- cubic HfTiW4 (F-43m): MS1 mean atomic volume 17.5 Å3/atom
- tetragonal BaAlGaTe4 (P-42m): HISS bulk modulus 24 GPa
- rhombohedral HfZr3Mo6Cr2 (R3m): DFT-PBEsol DOS near E_F (about ±0.4 eV) 0.684 states/eV per atom, Voigt–Reuss–Hill shear modulus 62.37 GPa, Hill Young's modulus E_H 169.7 GPa, highest Γ-point phonon frequency of the simulation cell 341.9 cm^-1, alloy formation enthalpy from the R-3m parent compounds Hf2Mo3Cr and Zr2Mo3Cr -0.283 meV/atom, isotropic Poisson ratio (VRH) 0.360
- orthorhombic Ca3GeO (Imma), at the lattice parameters of Ca3SiO: TASK calculated E_g 0.87 eV [observed: unstrained Ca3GeO (Imma): band gap 0.8 eV (powder, diffuse reflectance)]
- trigonal Cu2NbAs2 (P-3m1): DFT-HSE06 DOS near E_F (about ±0.2 eV) 0.525 states/eV per atom, Voigt–Reuss–Hill shear modulus 42.73 GPa, Hill Young's modulus E_H 115.4 GPa, elastic stiffness coefficient c11 190.3 GPa, elastic stiffness coefficient c12 90.00 GPa, elastic stiffness coefficient c13 104.3 GPa
- Hf2NiAu (P4mm): DFT-PBEsol bulk resistivity at room temperature 18.6 μΩ-cm
- monoclinic BeCdHgS3 (Cm): DFT-HSE06 mean atomic volume 21.7 Å3/atom
- tetragonal Zr2Au3Ag (P4mm): DFT-PBEsol density 13.35 g/cm^3, mean nearest-neighbour (NN) spacing 2.871 angstrom, unit-cell edge length a 3.538 angstrom, unit cell dimension c 8.753 angstrom, average distance from the Zr site to its 10 nearest neighbors 2.905 angstrom
- CsSrH2F (P4/mmm), at 1.5 GPa: r2SCAN+D3(BJ)-ATM mean atomic volume 21.0 Å3/atom
- D022 VNi3 (I4/mmm): DFT-r2SCAN mean atomic volume 10.9 Å3/atom [observed: volume 11.31 Å³/atom (diffraction)]
- tetragonal LaNiN2 (P4/mmm): GAM calculated E_g 0.00 eV
- TaCo2Al (Fm-3m), -2.25% uniaxial strain along [110]: DFT-r2SCAN DOS near E_F (about ±0.2 eV) 0.206 states/eV per atom, avg. Fermi velocity v_F 4.885 10⁵ m/s, spin polarisation in the vicinity of the Fermi level 100 %, highest spin magnetic moment among all atomic sites 1.162 Bohr magnetons, strain energy E_s 6.550 meV/atom, applied uniaxial stress (σ > 0 for tension) -7.190 GPa [observed: unstrained TaCo2Al (Fm-3m): ordered moment 0.75 μB (for Co)]
- hexagonal RbBC (P63/mmc): PET-MAD-S 1.6 (machine-learned potential) (remark: without LO-TO splitting) top zone-centre optical mode 832 cm^-1
- tetragonal NaBaAgSnSe4 (I-4): PBEsol+SOC m_h* (harmonic average over directions) 0.899 m0
- RbTaSI4 (C2): DFT (LDA) mean atomic volume 34.0 Å3/atom
- triclinic ScAsSSe3 (P1): DFT-r2SCAN mean atomic volume 26.9 Å3/atom
- tetragonal ScIn2AlN4 (I-4): DFT-PBEsol electron effective mass m* 0.32 m0
- monoclinic Ca6Se3O2 (C2/m): MACE-MPA-0 (machine-learned potential) bulk modulus 44 GPa
- monoclinic MgZn3O4 (Pm): DFT-r2SCAN average distance from the O site to its 4 nearest neighbors 1.973 angstrom
- orthorhombic Y2GeO5 (yttrium oxyorthogermanate) (Cmc21): LC-ωPBE calculated smallest direct gap 9.377 eV
- tetragonal YRu2SiP (I4mm): TM DOS near E_F (about ±0.2 eV) 0.339 states/eV per atom
- Co3PtNi2 (P3m1): DFT-r2SCAN lowest zone-center optical phonon frequency (negative if imaginary) 60.32 cm^-1
- AgInSe2 (Pmn21): PET-OMat-S (machine-learned potential) Θ_D (elastic) 163.7 K [observed: AgInSe2 (chalcopyrite, I-42d): Debye temperature 138 K (single crystal)]
- hexagonal InGaAlN3 (P63mc): DFT-r2SCAN density 5.660 g/cm^3, mean nearest-neighbour (NN) spacing 1.943 angstrom, unit-cell edge length a 3.266 angstrom, unit cell dimension c 16.10 angstrom, average distance from the In site to its 4 nearest neighbors 2.108 angstrom